Q: What does EAM (force field) give for PdFe₄ (R3̄m, #166)?
A: The shear modulus (Hill average) is 71.16 GPa, the Young's modulus (Hill average) is 189.0 GPa, the elastic constant C11 is 303.6 GPa, the elastic constant C12 is 134.2 GPa, the elastic constant C13 is 111.6 GPa and the elastic constant C33 is 324.8 GPa.

When CrN (Fm-3m) is measured, the volume is 8.92 Å³/atom (diffraction).
Q: What does PBE give for chromium nitride (I4/mmm, #139)?
A: The volume is 8.8 Å³/atom.

Task: estimate the SevenNet-l3i5 (machine-learned potential) result for ZnAuNaO₂ (I4mm, #107) (at a pressure of 7.5 GPa).
Answer: volume 13.8 Å³/atom

Q: What does PBE give for Sr₃SO₆ (Cmcm, #63) (at a pressure of 2 GPa)?
A: The mean electron effective mass is 0.54 m_e.

In the lab, In0.5Ga0.5P (alloy, F-43m) shows an electron mass of 0.092 m_e (film, optically detected cyclotron resonance).
Q: What does PBE give for ordered In₀.₅Ga₀.₅P (R3m, #160) (-1% (0001) biaxial strain)?
A: The mean electron effective mass is 0.07 m_e.

Task: estimate the LDA result for InGa (Pm-3m).
Answer: volume 21.6 Å³/atom

Task: estimate the PBE result for FeRhNiAl (Pmmm) (on the lattice of FeRhPtAl).
Answer: net magnetic moment 0.96 μB/atom

Q: What does r2SCAN give for dolomite-type SrB2SnO6 (R-3)?
A: The formation energy is -2.65 eV/atom.

Q: What does PET-OMat-S (machine-learned potential) give for GaCoW₂ (Fm3̄m, #225) (remark: without LO-TO splitting)?
A: The highest zone-center phonon frequency is 226 cm-1.

In experiments on AlZr3 (Pm-3m), the volume is 21.18 Å³/atom (diffraction).
Q: What does MACE-MPA-0 (machine-learned potential) give for L12 AlZr₃?
A: The volume is 21.0 Å³/atom.

Task: estimate the PBE result for ZnCdTe2 (P-4m2).
Answer: formation energy -0.45 eV/atom

Task: estimate the PBE result for Hf₃SrBa₂O₉ (P4/mmm, #123).
Answer: theoretical smallest direct gap 3.872 eV